Calculated properties

compound & symmetry & theory & remark & result & lab value \\
\hline
GaSbTe & R-3m & hybrid DFT (HSE06) & - & computed smallest direct gap 0.64 eV & - \\
TiGaAcSrO$_6$ & P4/nmm & PBE0 & - & computed smallest direct gap 5.68 eV; computed band gap including spin-orbit coupling 5.67 eV; mass per unit volume 7.29 g cm⁻³; energy relative to the most stable decomposition products 3 meV/atom & - \\
scandium(III) sulfide & C2/m & hybrid DFT (HSE06) & - & computed smallest direct gap 1.75 eV & Sc2S3 (Fddd): band gap 2.53 eV (powder, diffuse reflection spectroscopy) \\
magnesium oxide & P6$_3$/mmc & hybrid DFT (HSE06) & - & computed smallest direct gap 6.23 eV & MgO (rocksalt, Fm-3m): band gap 7.5 eV (direct) \\
Ga$_2$BeO$_4$ & Pnma & hybrid DFT (HSE06) & - & computed smallest direct gap 5.39 eV & - \\
SnSe2 & R-3m & r2SCAN+rVV10 & - & computed smallest direct gap 1.13 eV & SnSe2 (P-3m1): smallest direct gap 1.62 eV (optical measurement) \\
L-SbOF & Pnma & r2SCAN+D4 & - & computed smallest direct gap 3.91 eV & - \\
KZn4As2P & P4/mmm & DFT (r2SCAN) & - & computed smallest direct gap 0.23 eV & - \\
neodymium oxybromide & P4/nmm & hybrid DFT (HSE06) & 4f levels left out & computed smallest direct gap 5.62 eV; computed band gap including spin-orbit coupling 5.47 eV & - \\
SnAl$_4$K$_2$Te$_8$ & C2 & hybrid DFT (HSE06) & - & computed smallest direct gap 2.34 eV; computed band gap including spin-orbit coupling 1.92 eV & - \\
TaLi$_6$Te$_4$I$_3$ & R3 & PBE0 & - & computed smallest direct gap 3.45 eV; mass per unit volume 4.08 g cm⁻³; energy relative to the most stable decomposition products 68 meV/atom & - \\
SiTeO$_4$ & P2$_1$/m & r2SCAN+D4 & - & computed smallest direct gap 4.65 eV & - \\
AlGaZnSiAs$_4$ & I$\bar{4}$ & HSEsol & - & computed smallest direct gap 1.71 eV; mass per unit volume 4.68 g cm⁻³ & - \\
NaF$_3$ & P$\bar{3}$c1 & hybrid DFT (HSE06) & - & computed smallest direct gap 4.11 eV & - \\
Cu2Ge2HI3 & P3m1 & HSE06+D3 & - & computed smallest direct gap 0.97 eV; computed band gap including spin-orbit coupling 0.70 eV; mass per unit volume 5.49 g cm⁻³; energy relative to the most stable decomposition products 80 meV/atom & - \\
Te$_7$S & P3$_2$21 & hybrid DFT (HSE06) & - & computed smallest direct gap 0.71 eV & - \\
Si2O3 & P-62c & hybrid DFT (HSE06) & - & computed smallest direct gap 5.67 eV & - \\
InBaLiTe$_2$ & R3m & DFT (r2SCAN) & - & computed smallest direct gap 1.74 eV; computed band gap including spin-orbit coupling 1.62 eV & - \\
SnCaNaCl$_5$ & Cm & hybrid DFT (HSE06) & - & computed smallest direct gap 3.17 eV; computed band gap including spin-orbit coupling 3.09 eV & - \\
scandium aluminate & Pnma & hybrid DFT (HSE06) & - & computed smallest direct gap 6.33 eV & - \\
arsenic monoselenide & P2$_1$/c & r2SCAN+rVV10 & - & computed smallest direct gap 1.15 eV & - \\
lutetium stannate & P4$_1$2$_1$2 & hybrid DFT (HSE06) & - & computed smallest direct gap 4.28 eV; mass per unit volume 7.46 g cm⁻³; energy relative to the most stable decomposition products 122 meV/atom & - \\
Al4As2S3 & P1 & hybrid DFT (HSE06) & - & computed smallest direct gap 3.09 eV & - \\
LaBaSbSe & P4/mmm & hybrid DFT (HSE06) & - & computed smallest direct gap 0.32 eV; mass per unit volume 5.53 g cm⁻³ & - \\